At the MACE-MPA-0 (machine-learned potential) level, Cs1 Ge1 I1 O6 (space group P312, trigonal) shows an atomic volume of 17.9 A^3/atom. At the HSE06 level, C6 N6 Na2 Pt1 (space group P-31m, trigonal) shows an atomic volume of 17.4 A^3/atom. According to rVV10, Ge2SSe (space group R3m) has an atomic volume of 24.6 A^3/atom. At the GGA-PBEsol level, Cu1 Ga4 Ru3 (space group R-3m, rhombohedral) (at 4 GPa) shows an atomic volume of 13.1 A^3/atom. At the HSE06+D3(BJ) level, C6H3F3 (space group C2/c, monoclinic) shows an atomic volume of 11.3 A^3/atom. Measurements on it find a volume of 11.65 Å³/atom (233 K, diffraction). At the PET-OMAD-S+D3(BJ) (machine-learned potential) level, C9H11ClN2O (space group P-1) (at 0.5 GPa) shows an atomic volume of 9.1 A^3/atom. In experiments on C9H11ClN2O (P-1) at ambient pressure, the volume is 10.41 Å³/atom (293 K, diffraction). At the PET-OMat-S (machine-learned potential) level, Ag5 In4 Ni1 (space group C2/m, monoclinic) shows an atomic volume of 21.3 A^3/atom. At the SevenNet-l3i5 (machine-learned potential) level, Sb4MnSe8 (space group R-3m) (+0.8% biaxial strain in the (0001) plane) shows an atomic volume of 27.2 A^3/atom. According to N12, YIrAl (space group P-62m) has an atomic volume of 18.6 A^3/atom. According to GGA-PBEsol, ZrTaV2O6 (space group R3) has an atomic volume of 10.9 A^3/atom. At the LDA level, Sc3In (space group Pm-3m) shows an atomic volume of 21.2 A^3/atom. In the lab, Sc3In (P63/mmc) shows a volume of 23.13 Å³/atom (diffraction). According to SevenNet-l3i5 (machine-learned potential), C2 N2 Nb3 V1 (space group P3m1, trigonal) has an atomic volume of 10.8 A^3/atom. At the PET-OMAD-S (machine-learned potential) level, Cu2 Hf1 P2 (space group P-3m1, trigonal) (-1.5% biaxial strain in the (0001) plane) shows an atomic volume of 14.6 A^3/atom. According to GGA-PBEsol, Zr6FeGaSn (space group P-6) (-3% biaxial strain in the (0001) plane) has an atomic volume of 19.6 A^3/atom. At the HSE06 level, SrRuO3 (SRO) (space group P63mc, hexagonal) (at 20 GPa) shows an atomic volume of 11.3 A^3/atom. As measured, SrRuO3 (Pnma) at ambient pressure has a volume of 12.08 Å³/atom (diffraction). According to r²SCAN, Co3 Ni2 Ru1 Si4 (space group Pmm2, orthorhombic) has an atomic volume of 11.8 A^3/atom.